{"formula": "Ru2GeSi", "sg": "No. 4", "case": "(100)-oriented surface, 4.8 Å thick", "xc": "PET-OMAD-S (machine-learned potential)", "surface energy [J/m2]": 1.95}
{"formula": "CSi4", "sg": "No. 12", "case": "(010)-oriented surface, 7.0 Å thick", "xc": "DFT-PBEsol", "density of states within about 0.2 eV of the Fermi level [states/eV per atom]": 0.160}
{"formula": "antifluorite Mg2Sn", "xc": "DFT-PBEsol", "remark": "doubtful", "density of states within about 0.2 eV of the Fermi level [states/eV per atom]": 0.087}
{"formula": "CuAu-ordered InGaP2", "sg": "No. 115", "xc": "GW (G0W0 from PBE)", "computed band gap [eV]": 1.33, "lab value": "Ga0.5In0.5P (alloy, F-43m): band gap 1.85 eV (direct)"}
{"formula": "SnGeSe2", "sg": "No. 31", "xc": "B3LYP", "computed band gap [eV]": 1.36}
{"formula": "MnFeCl4", "sg": "No. 12", "case": "2D sheet, layer number N = 1", "xc": "rVV10", "net moment [μB/atom]": 1.50}
{"formula": "Sc2SeTeS", "case": "2D sheet", "xc": "PET-OMAD-S (machine-learned potential)", "energy of formation [eV/atom]": -1.54}
{"formula": "Y2ScInN4", "sg": "No. 139", "case": "(100)-oriented surface, 7.2 Å thick", "xc": "PBE0", "electron affinity [eV]": 2.54}
{"formula": "Ta2AsP", "sg": "Imm2", "case": "Nb substituting for Ta (next to 2 As and 4 P), 25% Nb", "xc": "DFT-PBEsol", "lattice constant a [Å]": 3.358, "lattice constant b [Å]": 3.386, "lattice constant c [Å]": 11.46, "mean distance from the doped site to its 6 nearest neighbours [Å]": 2.563, "change in volume per atom [%]": 0.143}
{"formula": "Mg2Hf3O8", "sg": "P63mc", "case": "In substituting for Mg (4-fold site), 1 in 4", "xc": "DFT-r2SCAN", "remark": "doubtful: the moment doesn't fit the electron count, so bands are partly filled on this k-mesh", "net spin moment of the cell [μB]": 0.874, "largest spin moment on one atom [μB]": 0.311}
{"formula": "In3NPAs", "sg": "No. 156", "case": "(11-20)-oriented surface, 8.1 Å thick", "xc": "DFT-PBE", "mean distance to the nearest neighbour [Å]": 2.362, "distance between the film's outermost nuclei [Å]": 7.256, "shortest distance between two atoms [Å]": 2.101}
{"formula": "face-centered cubic Zr", "xc": "DFT-PBEsol", "computed band gap [eV]": 0.00, "lab value": "Zr (P63/mmc): band gap 0 eV (a metal, no gap)"}
{"formula": "ZrCl", "sg": "No. 166", "case": "2D sheet, layer number N = 1", "xc": "DFT-r2SCAN", "remark": "doubtful", "density of states within about 0.2 eV of the Fermi level [states/eV per atom]": 0.210}
{"formula": "ZrS2", "sg": "No. 164", "case": "2D sheet, 2-layer", "xc": "DFT-r2SCAN", "electron affinity [eV]": 5.37}
{"formula": "IrPtPd2Si4", "sg": "No. 6", "case": "neutral interstitial oxygen, 32-atom supercell, elemental reference states", "xc": "DFT-r2SCAN", "defect formation energy [eV]": -1.13}
{"formula": "GaAlAs2", "case": "(11-20) surface slab, around 10 Å thick, {110} surface in the parent cubic setting, substitutional Sb on the outermost As sites", "xc": "r2SCAN+D3(BJ)", "ionization energy [eV]": 4.86}